Experiment gives unstrained MgTi2O5 (Cmcm) a volume of 11.37 Å³/atom (diffraction). Calculations on pseudobrookite-type MgTi2O5 (+0.8% (010) biaxial strain) with DFT (r2SCAN) yield a volume of 11 Å3/atom.

With DFT (PBEsol), we obtain for rhombohedral Ba2MnGa2O6 (R-3m) a hole conductivity effective mass (directional harmonic mean) of 0.141 m_0, a largest on-site spin moment of 2.822 Bohr magnetons, an E_MAE (easy axis > 0) of 0.005 meV/atom, a magnetocrystalline anisotropy constant K (K > 0 for an easy axis) of 0.051 MJ/m³ and an orbital magnetic moment of the most magnetic element of -0.018 Bohr magnetons.

Calculations on monoclinic YZrFe2CGe2 (Cm) with PET-OMat-S (machine-learned potential) (remark: without LO-TO splitting) yield a highest optical phonon frequency at Γ of 912 cm-1.

Calculations on orthorhombic MnFe3PtNi (Pmm2) (P = 2.5 GPa) with DFT (r2SCAN) yield a density of electronic states g(E) within roughly 0.2 eV on either side of the Fermi level of 0.554 states/eV per atom, a spin polarization near the Fermi level of -45.04 % and a largest on-site spin moment of 3.378 Bohr magnetons.